Simulation summary

According to r²SCAN, Sc3Cu2Zn3 in P-62m has an a-axis lattice constant of 6.691 Å and a length of lattice vector c of 3.538 Å. At the r²SCAN level, AuSn3Sb in P2_1/c, No. 14 shows an a-axis lattice constant of 10.33 Å, a lattice parameter b of 4.466 Å, a length of lattice vector c of 12.46 Å, a crystallographic density Dx of 8.007 g cm⁻³, an average nearest-neighbour interatomic distance of 2.769 Å and a ∠(a, c) of the conventional cell of 103.2 °. According to HSE, P on the S site (PS) (site 2 of 3) in Sr2ZnS3 in Pnma, No. 62 (substitution level 1/24) has an a-axis lattice constant of 8.489 Å, a lattice parameter b of 4.095 Å, a length of lattice vector c of 16.42 Å, a mean separation between the doped site and its nearest neighbour (NN) of 2.367 Å and a volume change per atom of 0.299 %. At the r²SCAN level, V substituting for Cu in L12 AuCu3 in Pm-3m (1 in 24) shows an a-axis lattice constant of 3.748 Å, an avg. dopant–NN distance (12 neighbors) of 2.674 Å and a volume change per atom of 0.873 %. At the GGA-PBEsol level, Mn substituting for Fe (next to 4 Co, 4 Fe and 4 Ni) in Fe5CoPd2Ni2 in P4/mmm (10% Mn) shows an a-axis lattice constant of 2.631 Å, a length of lattice vector c of 17.19 Å, an avg. dopant–NN distance (12 neighbors) of 2.516 Å and a volume change per atom of 0.911 %. According to r²SCAN, Ta on the In site (TaIn) (6-fold site) in Ni2In3 in P-3m1, No. 164 (substitution level 1/18) has an a-axis lattice constant of 4.369 Å, a length of lattice vector c of 5.303 Å, an avg. dopant–NN distance (6 neighbors) of 2.527 Å and a volume change per atom of -0.372 %. At the r²SCAN level, Sb substituting for P (site 1 of 5) in In5AlP5As in Cm (1 in 15) shows an a-axis lattice constant of 13.82 Å, a lattice parameter b of 4.174 Å, a length of lattice vector c of 11.82 Å, an avg. dopant–NN distance (4 neighbors) of 2.709 Å and a volume change per atom of 1.917 %. At the HSE level, InVO4 in Cmcm shows an a-axis lattice constant of 5.718 Å, a lattice parameter b of 8.581 Å and a length of lattice vector c of 6.663 Å. Experimentally, InVO4 (Cmcm) has a = 5.733, b = 8.501, c = 6.559 Å (powder XRD, on the paper's own axes).